r²SCAN gives orthorhombic silver(I) sulfate a volume of 13.6 Å³ per atom. In the lab, it shows a volume of 13.40 Å³/atom (diffraction). GGA-PBE predicts that CuAg2Sn in Fm-3m (at 12 GPa) has a density of states within about 0.2 eV of the Fermi level of 0.214 states/eV per atom. GGA-PBEsol gives zinc metasilicate (ZnSiO3) in R32 an elastic constant C33 of 432.2 GPa, an elastic constant C44 of 86.69 GPa, a Poisson's ratio (Hill average) of 0.332, a longitudinal speed of sound in a polycrystal of 8.121 km/s, a transverse speed of sound in a polycrystal of 4.071 km/s and an elastic Debye temperature of 655.7 K. GGA-PBE gives cadmium metavanadate (CdV2O6) in C2/m a volume of 15.1 Å³ per atom. PET-OMAD-S (machine-learned potential) gives A15 BiNb3 a formation energy of -0.03 eV per atom. GGA-PBEsol gives bismuth oxyselenide (Bi2O2Se) in I4/mmm (uniaxial ε_[001] = -4.5%, ε⊥ = 0) (remark: without LO-TO splitting) a highest zone-center phonon of 445 cm⁻¹. GGA-PBEsol gives CuMg6O7 in R-3m a density of 4.075 g/cm³, a mean distance to the nearest neighbour of 2.103 Å, a lattice constant a of 2.983 Å, a lattice constant c of 50.97 Å and a mean distance from the Cu site to its 6 nearest neighbours of 2.119 Å. GGA-PBE gives Sn3Mn2Ge in I41/amd a calculated gap between filled and empty bands at the mesh's k-points, which can be wider than the band gap (0 if under 0.1 eV) of 0.00 eV.